Sn3P4 (space group P6_3/m, #176); PBE; average volume per atom: 30.2 Å^3/atom
MgKAs (space group P4/nmm, #129), (100) in-plane biaxial strain of -3%; PBE; average volume per atom: 26.2 Å^3/atom
α-ZnCl2; PBEsol; average volume per atom: 25.5 Å^3/atom; vs lab value: ZnCl2 (P21/c): volume 25.33 Å³/atom (diffraction)
KBBF (Be2KBO3F2); MACE-MPA-0 (machine-learned potential); average volume per atom: 12.8 Å^3/atom; vs lab value: volume 11.78 Å³/atom (diffraction)
ordered Hf0.5Ti0.5C (space group R-3m, #166), (0001) in-plane biaxial strain of -1.5%; r2SCAN; average volume per atom: 11.1 Å^3/atom
CoHfB2 (space group I-4m2, #119); SevenNet-l3i5 (machine-learned potential) (remark: doubtful: it relaxed to a cell whose proportions differ from the given one's by over 8%); average volume per atom: 10.4 Å^3/atom
Ti3NbO8 (space group Immm, #71), (001) in-plane biaxial strain of -0.5%; PET-OMat-S (machine-learned potential); average volume per atom: 11.0 Å^3/atom
AlVHfC (space group P3m1, #156), P3m1 configuration, 50% heteroatomic pairs; MACE-MPA-0 (machine-learned potential); average volume per atom: 14.4 Å^3/atom
GaBP2 (space group P-4m2); PBEsol+D3(BJ); average volume per atom: 15.4 Å^3/atom
IrSrBaO4 (space group I4mm, #107); r2SCAN; average volume per atom: 14.6 Å^3/atom
Fe3KRb4O6 (space group I-42d, #122); PBE+U; average volume per atom: 20.5 Å^3/atom
Al2SeS (space group P-6m2), -0.75% biaxial strain in the (0001) plane; r2SCAN+rVV10; average volume per atom: 23.1 Å^3/atom
Y3Sc4N7 (space group C2/m, #12); r2SCAN+D3(BJ); average volume per atom: 12.7 Å^3/atom
Ba2ZrTiO6 (space group P4mm); MACE-MPA-0 (machine-learned potential); average volume per atom: 14.3 Å^3/atom
BaZnSeTe (space group R3m); MACE-MPA-0 (machine-learned potential); average volume per atom: 30.8 Å^3/atom
AlInPAs (space group R3m, #160); PET-OMAD-S+D3(BJ) (machine-learned potential); average volume per atom: 23.4 Å^3/atom
Ru3Ir (space group Pmm2); PBEsol; average volume per atom: 13.5 Å^3/atom
W3Ti5C4 (space group R3m, #160), (0001) in-plane biaxial strain of -0.5%; PBEsol; average volume per atom: 12.5 Å^3/atom
AlGa2In2Sb5 (space group Imm2, #44), (001) in-plane biaxial strain of +3%; PBE; average volume per atom: 33.5 Å^3/atom
Ge2SbGaTe5 (space group P3m1, #156), (0001) in-plane biaxial strain of -2%; rev-vdW-DF2; average volume per atom: 27.8 Å^3/atom
InAl2As3 (space group P3m1); PBEsol; average volume per atom: 24.6 Å^3/atom
NbMo3C3Si (space group Immm, #71); LDA; average volume per atom: 11.6 Å^3/atom
SnAuAg2 (space group Pm, #6); PBE; average volume per atom: 19.5 Å^3/atom
CSi3O8 (space group R3m); PBEsol; average volume per atom: 15.2 Å^3/atom